{"compound": "ScLiSe2", "space_group": "No. 74", "method": "r²SCAN", "density [g/cm³]": 4.254, "mean distance to the nearest neighbour [Å]": 2.694, "lattice constant a [Å]": 5.420, "lattice constant b [Å]": 5.427, "lattice constant c [Å]": 11.14, "mean distance from the Sc site to its 4 nearest neighbours [Å]": 2.700}
{"compound": "Zn3SnO4", "space_group": "No. 156", "method": "MACE-MPA-0 (machine-learned potential)", "volume [Å³ per atom]": 14}
{"compound": "ordered Cd0.2Zn0.8S", "space_group": "No. 160", "method": "Stillinger-Weber (force field)", "shear modulus (Hill average) [GPa]": 29.27, "Young's modulus (Hill average) [GPa]": 78.21, "elastic constant C11 [GPa]": 121.5, "elastic constant C12 [GPa]": 56.41, "elastic constant C13 [GPa]": 58.28, "elastic constant C33 [GPa]": 126.6}
{"compound": "ordered InCl0.5I0.5", "space_group": "No. 38", "method": "rev-vdW-DF2", "lattice constant a [Å]": 4.687, "lattice constant b [Å]": 4.676, "lattice constant c [Å]": 12.30, "density [g/cm³]": 4.829, "mean distance to the nearest neighbour [Å]": 3.017}
{"compound": "PtGe3SeSTe2", "space_group": "No. 6", "method": "GGA-PBE", "density [g/cm³]": 6.980, "mean distance to the nearest neighbour [Å]": 2.661, "lattice constant a [Å]": 5.811, "lattice constant b [Å]": 3.958, "lattice constant c [Å]": 8.064, "β of the conventional cell [°]": 91.56}
{"compound": "AlGa2N3", "space_group": "No. 44", "measured": "AlGa2N3 (alloy, P63mc): band gap = 4.09 eV (film, photoluminescence peak)", "method": "HSE06@PBE", "theoretical smallest direct gap [eV]": 3.556}
{"compound": "HfGeO4", "space_group": "No. 115", "method": "GGA-PBE", "remark": "without LO-TO splitting", "top optical phonon [cm⁻¹]": 717}
{"compound": "orthorhombic SiSe2", "system": "-1.5% equibiaxial strain in (100)", "method": "r²SCAN+D3(BJ)", "hole mass (harmonic mean over directions) [m_e]": 1.290, "energy relative to the unstrained cell [meV/atom]": 2.489, "mean in-plane stress, positive in tension [GPa]": -0.934}
{"compound": "VTaTe2", "space_group": "No. 166", "method": "SevenNet-l3i5 (machine-learned potential)", "remark": "doubtful: it relaxed to a cell whose proportions differ from the given one's by over 8%", "shear modulus (Hill average) [GPa]": 17.91, "Young's modulus (Hill average) [GPa]": 50.65, "elastic constant C11 [GPa]": 125.1, "elastic constant C12 [GPa]": 66.80, "elastic constant C13 [GPa]": 92.96, "elastic constant C33 [GPa]": 142.5}
{"compound": "Ba2NF", "space_group": "P-3m1", "method": "PW91", "hole mass (harmonic mean over directions) [m_e]": 2.374}
{"compound": "gamma-TeO2", "space_group": "P212121", "system": "+1% biaxial strain in the (100) plane", "measured": "unstrained TeO2 (alpha-TeO2 (paratellurite), P41212): smallest direct gap = 3.79 eV (powder, diffuse reflectance spectroscopy)", "method": "PBE+D3", "theoretical smallest direct gap [eV]": 3.052}
{"compound": "AuCuInBi", "space_group": "P3m1", "method": "GGA-PBEsol", "volume [Å³ per atom]": 21}
{"compound": "SnHfO4", "space_group": "No. 65", "system": "-2.25% equibiaxial strain in (001)", "method": "GW (G₀W₀@PBE)", "theoretical band gap [eV]": 4.3}
{"compound": "K2TaNbO6", "space_group": "P4/mmm", "method": "r²SCAN", "remark": "without LO-TO splitting", "top optical phonon [cm⁻¹]": 827}
{"compound": "Cu2HOI", "space_group": "No. 62", "system": "external pressure of 8 GPa", "method": "HSE", "theoretical band gap [eV]": 2.1}
{"compound": "FeZrAs", "space_group": "No. 62", "method": "GGA-PBE", "volume [Å³ per atom]": 15}
{"compound": "VYLi4O6", "space_group": "No. 5", "method": "GGA-PBE", "volume [Å³ per atom]": 10}
{"compound": "VTe2", "system": "nanosheet", "method": "WC", "density of states within about 0.2 eV of the Fermi level [states/eV per atom]": 0.681, "spin polarisation near the Fermi level [%]": -20.20, "largest spin moment on one atom [μB]": 0.534}
{"compound": "NbTaZrN3", "space_group": "No. 38", "system": "[100] axis strained uniaxially by +1.5%", "method": "GGA-PBE", "density of states within about 0.4 eV of the Fermi level [states/eV per atom]": 0.324}
{"compound": "Ru2SrAs2", "space_group": "No. 139", "method": "r²SCAN", "lowest optical phonon at the zone centre (negative if imaginary) [cm⁻¹]": 92.80}
{"compound": "V3Al2N", "space_group": "P4132", "system": "+2% biaxial strain in the (001) plane", "method": "MACE-MPA-0 (machine-learned potential)", "volume [Å³ per atom]": 13}
{"compound": "ordered Ga0.25Al0.75As0.25Sb0.75", "space_group": "No. 160", "method": "r²SCAN+D3(BJ)", "remark": "doubtful: it includes the strain energy of another functional's geometry", "energy of formation [eV per atom]": -0.3}
{"compound": "In2W2PGe", "space_group": "No. 38", "method": "DFT-LDA", "volume [Å³ per atom]": 19}
{"compound": "Al4CuNi3", "space_group": "No. 123", "system": "[001] axis strained uniaxially by +3%", "method": "GGA-PBEsol", "density of states within about 0.2 eV of the Fermi level [states/eV per atom]": 0.316, "energy relative to the unstrained cell [meV/atom]": 4.416, "uniaxial stress, positive in tension [GPa]": 3.365}
{"compound": "GeBi2S4", "space_group": "No. 166", "method": "PET-MAD-S 1.6 (machine-learned potential)", "remark": "doubtful: it includes the strain energy of another functional's geometry", "energy of formation [eV per atom]": 0.0}
{"compound": "InGaPBi", "space_group": "No. 160", "method": "GGA-PBE", "bulk modulus [GPa]": 45}
{"compound": "YNi2B2C", "space_group": "I4/mmm", "system": "+2% biaxial strain in the (001) plane, other dimensions held", "method": "r²SCAN", "density of states within about 0.2 eV of the Fermi level [states/eV per atom]": 0.479}
{"compound": "W3Nb", "space_group": "No. 40", "method": "GGA-PBE", "density of states within about 0.2 eV of the Fermi level [states/eV per atom]": 0.662}
{"compound": "Rb3TaO8", "space_group": "I-42m", "method": "SevenNet-l3i5+D3(BJ) (machine-learned potential)", "energy of formation [eV per atom]": -1.5}
{"compound": "cubic AlLaO3", "space_group": "No. 221", "measured": "La2Al2O6 (R-3c): formation enthalpy = -3588 kJ/mol (298 K)", "method": "MACE-MPA-0 (machine-learned potential)", "energy of formation [eV per atom]": -3.5}
{"compound": "ordered Hg2SnS2.5Te0.5", "space_group": "No. 156", "method": "r²SCAN+D3(BJ)", "density of states within about 0.4 eV of the Fermi level [states/eV per atom]": 0.235}
{"compound": "MnTe", "space_group": "No. 166", "measured": "MnTe (NiAs type, P63/mmc): ordered moment = 5 μB (for Mn)", "method": "r²SCAN", "largest spin moment on one atom [μB]": 4.239}